First-principles data

* zirconium dioxide, film with its surfaces parallel to the (100) planes, about 9 Å thick: PBEsol ionization potential (IP) 5.16 eV
* Bi4InSbTe9 [Cm], sheet, 2 layers: HSE06+D3(BJ) (remark: doubtful) ionization potential (IP) 5.34 eV
* ordered Sn0.25Si0.75 (010) surface [No. 42], 14.5 Å film, hydrogen-capped: optB88-vdW ionization potential (IP) 4.57 eV
* chalcopyrite MgSnAs2 [I-42d], (110) surface, 8.6 Å film: HSE06@PBE ionization potential (IP) 5.54 eV
* ordered InAs0.5Sb0.5 (11-20) surface [No. 156], 6.8 Å film: HSE06 ionization potential (IP) 5.37 eV
* SnO2 [P63mc], sheet, 3 layers: HSE06@PBE (remark: doubtful) ionization potential (IP) 9.60 eV [measured: SnO2 (rutile, P42/mnm): ionisation energy = 8.5 eV]
* ordered Hf0.5Ti0.5O2 (110) surface [No. 141], 4.8 Å film: PBE ionization potential (IP) 7.56 eV
* lithium tetrabromoaluminate (100) surface [No. 65], 8.4 Å film: PW91 ionization potential (IP) 6.18 eV
* ZrSnS4 [P2/m], sheet, 3 layers: optB88-vdW ionization potential (IP) 6.58 eV
* barium carbonate (11-20) surface [No. 160], 10.8 Å film: r2SCAN+rVV10 ionization potential (IP) 5.42 eV
* 2H-silicon carbide (10-10) surface, 13.3 Å film, hydrogen-capped: WC ionization potential (IP) 4.89 eV
* Hf3Se5S, sheet: HSE06 ionization potential (IP) 6.09 eV
* Sb2Te2Se, sheet: HSE06@PBE ionization potential (IP) 5.19 eV
* ZrCeO2S2 [No. 160], freestanding sheet, 1 layer: PBE (remark: doubtful) ionization potential (IP) 6.65 eV
* ordered AlP0.5As0.5 (11-20) surface [No. 160], 3.9 Å film: HSE06 ionization potential (IP) 6.31 eV
* ordered Hf0.5Zr0.5O2 (100) surface [No. 59], 7.1 Å film: PBE ionization potential (IP) 5.79 eV